Calculated properties

Q: What does HSE06 hybrid DFT give for the (110) surface of W5Mo3 in P4/mmm (8.9 Å film) (remark: doubtful)?
A: The density of states within about 0.2 eV of the Fermi level is 0.636 states/eV per atom.

Q: What does HISS give for a (11-20)-oriented NiRu surface in P3m1, No. 156 (6.6 Å film) (remark: doubtful: it includes the strain energy of another functional's geometry)?
A: The surface energy is 2.97 J/m².

Q: What does HISS give for a (0 0 1)-oriented In2Ca4O surface in I4_1/amd, No. 141 (20.5 Å film)?
A: The work function is 3.26 eV.

Task: estimate the r2SCAN meta-GGA result for a (1 1 0)-oriented Zr3Sn2Se8 surface in C2/m, No. 12 (20.0 Å film).
Answer: ionization energy 5.41 eV

Task: estimate the MVS result for BiSnTi4N2 in P-6m2, No. 187.
Answer: density of states within about 0.4 eV of the Fermi level 0.566 states/eV per atom

Q: What does r²SCAN+D3(BJ)-ATM give for P on the Te site (site 1 of 3) in ordered MoSe1.25Te0.75 in P1, No. 1 (1 in 6)?
A: The substitution energy is 0.55 eV.

Q: What does DFT (PBEsol) give for V2NbB6 in R-3m, No. 166?
A: The density of states within about 0.4 eV of the Fermi level is 0.439 states/eV per atom and the energy of mixing from VB2 and NbB2 in the P6/mmm structure is 31.06 meV/atom.

Q: What does DFT (PBEsol) give for a (11-20)-oriented ZrLiCsF6 surface in P312, No. 149 (5.5 Å film)?
A: The surface energy is 0.18 J/m².

Task: estimate the DFT-LDA result for a (1 0 0)-oriented RhRuSrP2 surface in I-4m2, No. 119 (3.9 Å film) (remark: doubtful).
Answer: density of states within about 0.2 eV of the Fermi level 0.669 states/eV per atom

Q: What does r²SCAN+SOC give for a neutral Ir-on-Pt antisite (site 2 of 3) in IrPt3Ge4 in Pm (32-atom cell)?
A: The density of states within about 0.4 eV of the Fermi level is 0.254 states/eV per atom.

Q: What does SevenNet-l3i5 (machine-learned potential) give for Ni4CoRuTa2 in Cmmm, No. 65?
A: The formation energy is -0.32 eV per atom.

Task: estimate the optPBE-vdW result for Be on the Sn site in columbite-type SnO2 (1 in 8) (remark: doubtful: it includes the strain energy of another functional's geometry).
Answer: substitution energy 2.85 eV

Q: What does SevenNet-0 (machine-learned potential) give for AgZr2Hf in P4/mmm, No. 123 (remark: doubtful: it relaxed to a cell whose proportions differ from the given one's by over 8%)?
A: The volume is 21.9 Å³ per atom.

Q: What does rVV10 give for Sn3Ti2SSe9 in P1, No. 1?
A: The density of states within about 0.4 eV of the Fermi level is 0.398 states/eV per atom.

Q: What does r²SCAN+rVV10 give for Ni3Sn2Sb in Cmcm?
A: The calculated band gap is 0.00 eV.

Q: What does DFT (PBEsol) give for a (1 0 0)-oriented NiRhFeMo surface in I-4m2, No. 119 (3.6 Å film) (remark: doubtful)?
A: The spin polarisation near the Fermi level is -7.37 %.

Task: estimate the HSE06 hybrid DFT result for a (11-20)-oriented ZnKP surface in P6_3/mmc, No. 194 (8.1 Å film).
Answer: calculated band gap 2.07 eV

Q: What does r²SCAN+SOC give for the neutral Mg self-interstitial in Bi4Ag3MgSr2 in P-4m2, No. 115 (30-atom cell, from the pure elements) (remark: doubtful: it includes the strain energy of another functional's geometry)?
A: The formation energy is 2.31 eV.

Q: What does SevenNet-0 (machine-learned potential) give for Co3Fe6Y2Lu in R-3m, No. 166?
A: The formation energy is -0.17 eV per atom.

Q: What does DFT (PBEsol) give for In on the Ge site in L12 Fe3Ge (1 in 8)?
A: The density of states within about 0.4 eV of the Fermi level is 0.874 states/eV per atom, the spin polarisation near the Fermi level is -51.95 %, the net spin moment of the cell is 50.93 μB and the largest spin moment on one atom is 2.191 μB.

Task: estimate the HSE06 hybrid DFT result for FeRuLaP2 in I-4m2, No. 119.
Answer: density of states within about 0.4 eV of the Fermi level 0.384 states/eV per atom

Q: What does DFT (PBEsol) give for Li2MgZnN2 in R3m?
A: The elastic Debye temperature is 742.0 K.

Q: What does DFT (PBEsol) give for the (11-20) surface of Mg3Y4Bi in R-3m (13.3 Å film)?
A: The calculated band gap is 0.00 eV.

Task: estimate the r2SCAN meta-GGA result for ZrMgLi2S4 in P2/m, No. 10.
Answer: bulk modulus 57 GPa

Task: estimate the r²SCAN+D3(BJ)-ATM result for Sr2Pt4Si3 in I-4m2 (remark: doubtful: it includes the strain energy of another functional's geometry).
Answer: formation energy -0.94 eV per atom

Task: estimate the PET-OMat-S (machine-learned potential) result for Mg2AgInS4 in Cm.
Answer: bulk modulus 50 GPa

Q: What does HSE06 hybrid DFT give for Bi on the Se site in PtTaSe2Te2 in P-3m1, No. 164 (1 in 8)?
A: The density of states within about 0.4 eV of the Fermi level is 0.327 states/eV per atom.

Q: What does DFT (PBEsol) give for a neutral Ge vacancy in A15 V3Ge in Pm-3n (32-atom cell)?
A: The density of states within about 0.4 eV of the Fermi level is 1.340 states/eV per atom.

Q: What does HISS give for a (001) film of Sc2TaNbGe2 (about 15 Å thick, with Hf for the outermost Sc)?
A: The work function is 2.84 eV.

Q: What does DD-RSH-CAM give for a neutral missing O atom in LuPO4 in I4_1/a, No. 88 (24-atom cell)?
A: The calculated widest gap near the Fermi level is 6.980 eV and the calculated gap between filled and empty levels is 6.980 eV.
When undoped LuPO4 (I41/amd) is measured, the optical gap is 8.6 eV (host exciton creation energy).

Task: estimate the HSE06 hybrid DFT result for W on the Hf site in Heusler SnNi2Hf (1 in 8) (remark: doubtful: it includes the strain energy of another functional's geometry).
Answer: substitution energy 2.86 eV

Task: estimate the HSE06 hybrid DFT result for the (100) surface of Ba2HgSbBi in Cmc21 (9.8 Å film).
Answer: calculated band gap 1.26 eV